monoclinic CuFe$_{2}$Se$_{4}$ (C2/m); HSE06 (remark: doubtful: the cell isn't fully relaxed); formation enthalpy -0.23 eV atom⁻¹
tetragonal ErZrBi (P4/nmm), at 1.5 GPa; r2SCAN+SOC (remark: doubtful); N(E) within ~0.2 eV of E$_{F}$ 1.425 states/eV per atom
orthorhombic Pt$_{3}$Au (Cmmm); r2SCAN-L; volume per atom 16.2 Å³ per atom
BeHgZn3S5 (No. 44); PET-OMAD-S (machine-learned potential); formation enthalpy -0.72 eV atom⁻¹
tetragonal Y$_{3}$RhZn$_{2}$ (P4/mmm); LDA (remark: doubtful: it includes the strain energy of another functional's geometry); formation enthalpy -0.50 eV atom⁻¹
tetragonal calcium orthosilicate (I4/mmm), at 16 GPa; HSE06; volume per atom 9.8 Å³ per atom [experiment: Ca2SiO4 (P21/c) at ambient pressure: volume 14.02 Å³/atom (298 K, diffraction)]
trigonal CaAl$_{2}$SnO$_{6}$ (P$\bar{3}$m1); rev-vdW-DF2; K$_{0}$ 160 GPa
trigonal MgYRh$_{2}$Si$_{2}$ (P$\bar{3}$m1); r2SCAN+SOC; N(E) within ~0.2 eV of E$_{F}$ 0.391 states/eV per atom
hexagonal Zr$_{6}$GeSb$_{2}$ (P$\bar{6}$); PET-MAD-S 1.6 (machine-learned potential); ΔE relative to the P$\bar{6}$2m ordered structure (50% unlike pairs) 69.53 meV/atom
triclinic C$_{10}$H$_{12}$N$_{2}$S$_{4}$ (P$\bar{1}$); r2SCAN+D3(BJ); effective mass of electrons 1.96 mₑ
orthorhombic CsHg$_{2}$InTe$_{4}$ (I222); PBEsol+D3(BJ) (remark: doubtful: it relaxed to a cell whose proportions differ from the given one's by over 8%); volume per atom 34.7 Å³ per atom
wolframite-type nickel tungsten oxide; PBEsol+DMFT; maximum long-time d-shell magnetic moment in the paramagnetic phase 1.850 Bohr magnetons; largest unscreened (instantaneous) d-shell local moment 1.895 Bohr magnetons